Task: estimate the r2SCAN+rVV10 result for CsAgCaBr4 (cesium silver calcium bromide) (space group No. 11).
Answer: volume 33.3 Å³ per atom

Task: estimate the r2SCAN+rVV10 result for Ca2BiSb2 (calcium bismuth antimonide) (space group No. 127).
Answer: volume 30.1 Å³ per atom

Task: estimate the r2SCAN+U result for K2NpSnCl8 (potassium neptunium tin chloride) (space group No. 10).
Answer: volume 33.7 Å³ per atom

Q: What does r2SCAN give for the Sr-Ca-Zn compound Sr3CaZn4 (space group No. 123)?
A: The volume is 28.1 Å³ per atom.

Task: estimate the r2SCAN result for the Mg-Zr-Ag compound Mg3ZrAg4 (space group No. 123).
Answer: volume 18.5 Å³ per atom

Task: estimate the r2SCAN result for the Ti-Ni-Pd compound Ti2Ni3Pd3 (space group No. 47).
Answer: volume 13.1 Å³ per atom

Task: estimate the r2SCAN+rVV10 result for C15H7F3N2OS (space group No. 2).
Answer: volume 11.4 Å³ per atom

Task: estimate the r2SCAN+U result for BiCu2O3 (bismuth copper oxide) (space group No. 12).
Answer: volume 13.3 Å³ per atom

Q: What does r2SCAN give for the Hf-V-Ir compound Hf6VIr5 (space group No. 65)?
A: The volume is 17.3 Å³ per atom.

Task: estimate the r2SCAN result for Ba6AgP (barium silver phosphide) (space group No. 163).
Answer: volume 54.5 Å³ per atom

Q: What does r2SCAN+rVV10 give for C10H17NO5S (space group No. 5)?
A: The volume is 8.5 Å³ per atom.

Q: What does r2SCAN give for Ba2PdCuP2 (barium palladium copper phosphide) (space group No. 187)?
A: The volume is 23.9 Å³ per atom.

Q: What does r2SCAN give for YAuOTe (space group Cmme)?
A: The volume is 21.0 Å³ per atom.

Q: What does r2SCAN+U+rVV10 give for Rb2AgFeCl6 (space group Fm-3m)?
A: The volume is 25.6 Å³ per atom.

Q: What does r2SCAN give for SrIrAgGe (strontium iridium silver germanide) (space group No. 129)?
A: The volume is 22.9 Å³ per atom.

Task: estimate the r2SCAN+rVV10 result for C18H14MnN8O4 (space group No. 2).
Answer: volume 11.5 Å³ per atom
When it is measured, the volume is 12.49 Å³/atom (298 K, diffraction).